Formula  Space group  Theory  Remark  Result  experimental value
SrYCuCoO5  No. 99  r²SCAN+rVV10  -  largest atomic moment 2.55 μB; magnetisation 0.00 T; lead of parallel spins over the best other order -194 meV per magnetic atom  -
GdInBi  No. 63  DFT (r2SCAN)  -  largest atomic moment 7.08 μB; magnetisation 0.00 T; size of the spin polarisation at Fermi level 0.0 %; lead of parallel spins over the best other order -5 meV per magnetic atom  -
AgH2F4  No. 14  DFT (r2SCAN)  -  largest atomic moment 0.50 μB; magnetisation 0.00 T; lead of parallel spins over the best other order -69 meV per magnetic atom  -
Cr5ReB4  No. 38  DFT (r2SCAN)  -  largest atomic moment 0.94 μB; magnetisation 0.00 T; size of the spin polarisation at Fermi level 0.0 %; lead of parallel spins over the best other order -15.9 meV per magnetic atom  -
perovskite InCrO3  -  r²SCAN+rVV10  -  largest atomic moment 2.37 μB; magnetisation 0.00 T; lead of parallel spins over the best other order -25 meV per magnetic atom  ordered moment 2.5 μB (for Cr, 1.5 K, neutron powder diffraction)
Fe3Ti5O12  No. 1  r²SCAN+U  -  largest atomic moment 3.43 μB; magnetisation 0.55 T; lead of parallel spins over the best other order -16 meV per magnetic atom  -
Na2RuTeO6  No. 146  DFT (r2SCAN)  the magnetic order is undecided  largest atomic moment 1.16 μB; magnetisation 0.18 T; lead of parallel spins over the best other order 0.0 meV per magnetic atom  -
wolframite-type FeWO4  -  r²SCAN+U  -  largest atomic moment 3.45 μB; magnetisation 0.00 T  ordered moment 4.75 μB (for Fe, 30 K, neutron powder diffraction)
inverse spinel CuFe2O4  No. 74  DFT (r2SCAN)  -  largest atomic moment 3.79 μB; magnetisation 0.16 T; lead of parallel spins over the best other order -213 meV per magnetic atom  CuFe2O4 (inverse spinel): saturation magnetisation 0.17 T
Fe2Ge  No. 57  DFT (r2SCAN)  -  largest atomic moment 2.79 μB; magnetisation 1.53 T; size of the spin polarisation at Fermi level 58 %; lead of parallel spins over the best other order 26 meV per magnetic atom  -
MnRhH2  No. 123  DFT (r2SCAN)  -  largest atomic moment 3.36 μB; magnetisation 0.00 T; size of the spin polarisation at Fermi level 0.0 %; lead of parallel spins over the best other order -219 meV per magnetic atom  -
Li7Fe4O12  No. 1  r²SCAN+U  -  largest atomic moment 3.27 μB; magnetisation 0.00 T; lead of parallel spins over the best other order -39 meV per magnetic atom  -
HgNi3SbO8  No. 166  r²SCAN+U  the magnetic order is undecided  largest atomic moment 1.06 μB; magnetisation 0.06 T; size of the spin polarisation at Fermi level 100 %; lead of parallel spins over the best other order -2 meV per magnetic atom  -
ScNi2B2  No. 139  r²SCAN+rVV10  the magnetic order is undecided  largest atomic moment 0.11 μB; magnetisation 0.06 T; size of the spin polarisation at Fermi level 13 %; lead of parallel spins over the best other order 1 meV per magnetic atom  -
NaFe2F6  No. 163  r²SCAN+U  the magnetic order is undecided  largest atomic moment 4.08 μB; magnetisation 0.00 T; lead of parallel spins over the best other order 0.0 meV per magnetic atom  -
Sr2EuSbO6  No. 148  DFT (r2SCAN)  the magnetic order is undecided  largest atomic moment 5.92 μB; magnetisation 0.48 T; lead of parallel spins over the best other order 1 meV per magnetic atom  -